Q: What does MS-B86bl give for ScTi2Cr3 [P4/mmm] (remark: not the ground state)?
A: The net spin moment is 1.1 μ_B/atom.

Q: What does HSE06 give for AlTaO4 [Cmcm]?
A: The calculated Eg is 5.4 eV.

Task: estimate the LDA (VWN) result for NpP [P-6m2].
Answer: net spin moment 1.9 μ_B/atom

Task: estimate the r2SCAN result for ZrV3Co4Ge4 [Pm].
Answer: ρ_calc 8.030 g cm⁻³, ⟨dNN⟩ 2.397 angstrom, lattice constant a 6.162 angstrom, b lattice parameter 3.705 angstrom, c-axis length 6.977 angstrom and angle between the a and c axes of the conventional cell 90.71 °

Task: estimate the HSE06 result for Zr2MnS4 [Fd-3m] (spins ferromagnetic).
Answer: net spin moment 0.6 μ_B/atom

Q: What does revTPSS give for Sc2FeAl4Ga2 [I4/mmm] (on the lattice of Sc2FeAl4Si2)?
A: The average DOS within approximately ±0.2 eV of the Fermi level is 0.487 states/eV per atom.

Task: estimate the rSCAN result for Ga2AlN2Sb [P63mc] (remark: doubtful).
Answer: average DOS within approximately ±0.4 eV of the Fermi level 0.181 states/eV per atom

Q: What does SevenNet-l3i5 (machine-learned potential) give for ZnRhTe [F-43m]?
A: The min. optical phonon freq. at Γ (imag. as negative) is 123.0 cm⁻¹.

Task: estimate the r2SCAN result for PtNiPb2O6 [R3].
Answer: lattice constant a 5.578 angstrom, c-axis length 13.91 angstrom, ρ_calc 10.16 g cm⁻³ and ⟨dNN⟩ 2.083 angstrom

Q: What does HSE06 give for Gd2Cu2S5 [P42/m]?
A: The net spin moment is 1.4 μ_B/atom.

Q: What does Stillinger-Weber (force field) give for Cd2HgZnS4 [Pm]?
A: The atomic volume is 24 Å3/atom.

Task: estimate the rev-vdW-DF2 result for CuO2 [P42/mnm].
Answer: atomic volume 10 Å3/atom
As measured, CuO2 (Fmmm) has a volume of 18.93 Å³/atom (diffraction).

Task: estimate the PBEsol result for TaTi3C4 [Pm-3m].
Answer: bulk modulus B0 290 GPa

Q: What does PBEsol+SOC give for Mn2C [Pnnm] (+1.6% uniaxial strain along [010])?
A: The net spin moment is 1.0 μ_B/atom.

Q: What does LDA give for AlGaSe2Te [R3m] (remark: doubtful: it includes the strain energy of another functional's geometry)?
A: The enthalpy of formation is -0.5 eV atom⁻¹.

Task: estimate the HSE12 result for TaRh2Co [Ama2].
Answer: average DOS within approximately ±0.2 eV of the Fermi level 0.421 states/eV per atom

Q: What does r2SCAN-L give for ZrSnPtSe6 [P3m1] (remark: doubtful: it includes the strain energy of another functional's geometry)?
A: The enthalpy of formation is -0.8 eV atom⁻¹.

Task: estimate the PBEsol result for Mg2AgAlTe4 [I-42m].
Answer: enthalpy of formation -0.6 eV atom⁻¹

Q: What does LDA give for C6H9FO4 [P212121] (at 2 GPa)?
A: The calculated smallest direct gap is 3.929 eV.

Q: What does optPBE-vdW give for In2SnSTe2 [P3m1]?
A: The average DOS within approximately ±0.2 eV of the Fermi level is 0.236 states/eV per atom.

Q: What does PBEsol give for Pd3CoPtNi5 [Pm] (+3% biaxial strain in the (001) plane)?
A: The average DOS within approximately ±0.2 eV of the Fermi level is 1.485 states/eV per atom, the spin polarisation near the Fermi level is -69.20 %, the largest atomic spin magnetic moment is 1.916 μB and the mean in-plane normal stress in the tension-positive convention is 8.813 GPa.

Task: estimate the PBEsol+DMFT result for Ba3Fe2O5 [Immm].
Answer: calculated Eg 0.9 eV

Task: estimate the PBEsol result for Sn4Ge4SeSTe6 [Pm] (remark: doubtful: the gap is so narrow that the bands may be inverted).
Answer: mh* (harmonic average over directions) 0.098 m₀

Task: estimate the rVV10 result for C3H9In [P42/n].
Answer: min. optical phonon freq. at Γ (imag. as negative) -100.0 cm⁻¹